Calculated properties

Zn substituting for Ga in YGaAl2N4 [Pm] (1 in 4) was studied in PBEsol, where its calculated largest gap near E_F equals 1.931 eV and its calculated energy of the lowest unoccupied state relative to the highest occupied state equals 0.000 eV.
The (001) surface of LiO [Pnma] (15.4 Å thick layer) was studied in HISS, where its E_vac − E_CBM equals 0.93 eV.
The (110) surface of MgScRhPd [F-43m] (4.5 Å thick layer) was studied in HISS, where its density of states within about 0.2 eV of the Fermi energy equals 0.286 states/eV per atom.
Ba3LaSn2O9 [P-3m1] was studied in r2SCAN, where its cell length a equals 6.041 angstrom and its cell parameter along the c axis equals 7.545 angstrom.
In substituting for Pb (site 3 of 4) in MgPb7Se8 [P-1] (substitution level 1/14) was studied in HSE06, where its calculated largest gap near E_F equals 0.428 eV and its calculated energy of the lowest unoccupied state relative to the highest occupied state equals 0.000 eV.
F substituting for O (next to 2 Ti) in Pb2ZrTiO6 [Pmm2] (x_F = 16.7%) was studied in r2SCAN, where its net spin magnetisation per cell equals 0.969 μB and its largest on-site spin moment equals 0.861 μB.
Within HSE06, the (010) surface of La3In2 [Immm] (3.7 Å thick layer) (remark: doubtful: it includes the strain energy of another functional's geometry) is found to have a surface formation energy of 1.12 J/m2.
Within HSE06, Ag substituting for Si in HfGe2SiO8 [Pm] (substitution level 1/4) is found to have a ΔE_sub of 10.10 eV.
Al5As2P2Sb [Imm2] was studied in PBEsol, where its orientationally averaged effective hole mass (harmonic average) equals 0.344 m_0, its Voigt–Reuss–Hill shear modulus equals 39.05 GPa, its Young's modulus E in the Hill approximation equals 99.39 GPa, its maximum zone-centre phonon frequency ω_max of the modelled cell equals 421.7 cm⁻¹, its alloy formation enthalpy from the Imm2 parent compounds Al5As4Sb and Al5P4Sb equals 2.797 meV/atom and its Poisson's ratio (Voigt–Reuss–Hill average) equals 0.273.
A (110) film of TiRh2Al3 (thickness t ≈ 8 Å (ordered-cell indices), Cu substitution at the outermost Al sites) was studied in PBEsol, where its nearest-neighbor distance averaged over all atoms equals 2.502 angstrom, its height difference Δz between the highest and lowest atoms equals 6.290 angstrom and its nearest-neighbor distance between a substituted site and the rest of the film equals 2.555 angstrom.
Within PBEsol, Ni3Ge2 [Pmma] (remark: without LO-TO splitting) is found to have a highest optical phonon frequency at Γ of 334 cm⁻¹.
In2Ga3PSb4 [Cm] was studied in r2SCAN, where its cell length a equals 7.547 angstrom, its unit-cell edge length b equals 4.372 angstrom and its cell parameter along the c axis equals 18.09 angstrom.
Pt3NiAl5 [P3m1] was studied in PET-OMat-S (machine-learned potential), where its Voigt–Reuss–Hill shear modulus equals 20.05 GPa, its Young's modulus E in the Hill approximation equals 57.17 GPa, its c11 equals 155.4 GPa, its c12 equals 109.8 GPa, its c13 equals 114.8 GPa and its c33 equals 170.4 GPa.
Ta substituting for Ti in Ti2Ni3Si4 [P-3m1] (substitution level 1/8) was studied in HSE06, where its density of states within about 0.4 eV of the Fermi energy equals 0.278 states/eV per atom.
Mg3PtAu2 [P4/mmm] was studied in PET-MAD-S 1.6 (machine-learned potential), where its enthalpy of formation equals -0.70 eV atom⁻¹.
Within HSE06, Sb substituting for As in BaScAs [P4/nmm] (substitution level 1/8) is found to have a ΔE_sub of 0.57 eV.
FeCo3Pd3 [Imm2] was studied in PBEsol, where its density of states within about 0.2 eV of the Fermi energy equals 0.835 states/eV per atom, its spin polarisation of the electronic states near the Fermi level equals -67.67 %, its Voigt–Reuss–Hill shear modulus equals 85.59 GPa, its Young's modulus E in the Hill approximation equals 226.1 GPa, its largest on-site spin moment equals 2.844 μB and its Poisson's ratio (Voigt–Reuss–Hill average) equals 0.321.
The (110) surface of SrY3In2 [Pmc2_1] (14.0 Å thick layer) was studied in BLYP, where its density of states within about 0.2 eV of the Fermi energy equals 0.986 states/eV per atom.
Cu substituting for Pd (next to 8 Pd and 4 Sc) in ScHfPd6 [P4/mmm] (1 in 24) was studied in HSE06 (remark: doubtful: it includes the strain energy of another functional's geometry), where its ΔE_sub equals 0.75 eV.
Within HSE06, Zn substituting for Li in K5LiSb2 [R-3m] (substitution level 1/4) is found to have a calculated largest gap near E_F of 0.988 eV and a calculated energy of the lowest unoccupied state relative to the highest occupied state of 0.000 eV.
Within HSE06, the (010) surface of LaAuS2 [C2/m] (9.2 Å film) is found to have an E_vac − E_VBM of 5.80 eV.
Neutral Pt on the Y site (6-fold site) in Y2Pt5Cu5 [Pmmm] (24-site supercell) was studied in r2SCAN, where its density of states within about 0.4 eV of the Fermi energy equals 0.485 states/eV per atom.
The (100) surface of CdHg2S3 [I-4m2] (8.3 Å thick layer) was studied in vdW-DF2, where its calculated band gap equals 0.81 eV.
Within WC, Ta6WC7 [C2/m] is found to have a density of states within about 0.4 eV of the Fermi energy of 0.344 states/eV per atom.
Within PBEsol, Mg2PdBi [P4/mmm] is found to have a bulk modulus K of 66 GPa.
Within PBEsol, the (110) surface of Ag2GeTe3 [Cmc2_1] (19.8 Å thick layer) is found to have an E_vac − E_CBM of 4.54 eV.
Within LAK, Hf2NiAl3 [R-3m] is found to have a density of states within about 0.4 eV of the Fermi energy of 0.681 states/eV per atom.
Experiment gives Fe3Ga (Fm-3m) an ordered moment of 2.5 μB (for Fe). D03 Fe3Ga [Fm-3m] was studied in PBEsol, where its density of states within about 0.4 eV of the Fermi energy equals 0.995 states/eV per atom, its spin polarisation of the electronic states near the Fermi level equals -24.28 % and its largest on-site spin moment equals 2.410 μB.
The (100) surface of Mg2Cd2HgTe5 [Imm2] (4.6 Å film) was studied in PBEsol, where its E_vac − E_VBM equals 5.53 eV.
CoPt4Zn [P4/mmm] was studied in r2SCAN, where its net magnetization equals 0.45 μ_B/atom.
The (0001) surface of MoGe2 [P6_222] (13.5 Å thick layer) was studied in PBEsol, where its work function equals 4.36 eV.
molybdenite (MoS2) [P6_3/mmc] was studied in r2SCAN+D3(BJ), where its calculated largest gap near E_F equals 0.998 eV and its calculated energy of the lowest unoccupied state relative to the highest occupied state equals 0.998 eV.